According to DFT-PBE, a freestanding sheet of GaInS2 (+2% biaxial strain in its plane) (remark: without LO-TO splitting) has a highest-frequency Γ mode without LO–TO splitting of 305 cm⁻¹.

According to DFT-PBEsol, GeSiO4 (Cmmm) (remark: without LO-TO splitting) has a highest-frequency Γ mode without LO–TO splitting of 871 cm⁻¹.

According to WC, ReO3-type WO3 (+1.6% uniaxial strain along [001], other dimensions held) (remark: without LO-TO splitting) has a highest-frequency Γ mode without LO–TO splitting of 594 cm⁻¹.

At the DFT-PBEsol level, LaSc2S4I (P4/mmm) (-2% uniaxial strain along [100]) (remark: without LO-TO splitting) shows a highest-frequency Γ mode without LO–TO splitting of 333 cm⁻¹.

According to DFT (r2SCAN), In2AsSb (P3m1) (at 1.5 GPa) (remark: without LO-TO splitting) has a highest-frequency Γ mode without LO–TO splitting of 212 cm⁻¹.

At the DFT-PBEsol level, Al3P2As (Imm2) (remark: without LO-TO splitting) shows a highest-frequency Γ mode without LO–TO splitting of 431 cm⁻¹.

According to DFT-PBEsol, WSiGe (P3212) (+1.5% uniaxial strain along [0001]) (remark: without LO-TO splitting) has a highest-frequency Γ mode without LO–TO splitting of 344 cm⁻¹.

According to MACE-MPA-0+D3(BJ) (machine-learned potential), InF3 (Pm-3m) (-2% biaxial strain in the (110) plane) (remark: without LO-TO splitting) has a highest-frequency Γ mode without LO–TO splitting of 589 cm⁻¹.

According to DFT-PBEsol, wurtzite GaN (P63mc) (at 8 GPa) (remark: without LO-TO splitting) has a highest-frequency Γ mode without LO–TO splitting of 713 cm⁻¹. In the lab, GaN (P63mc) at ambient pressure shows a highest zone-centre phonon of 692 cm⁻¹ (300 K, inelastic x-ray scattering).

According to DFT-PBEsol, HfTaC2 (P4/mmm) (remark: without LO-TO splitting) has a highest-frequency Γ mode without LO–TO splitting of 639 cm⁻¹.

According to MACE-MPA-0 (machine-learned potential), EuLaO3 (P3m1) (remark: without LO-TO splitting) has a highest-frequency Γ mode without LO–TO splitting of 418 cm⁻¹.

At the DFT-PBEsol level, spinel Al2CdO4 (Fd-3m) (+0.8% uniaxial strain along [001]) (remark: without LO-TO splitting) shows a highest-frequency Γ mode without LO–TO splitting of 762 cm⁻¹.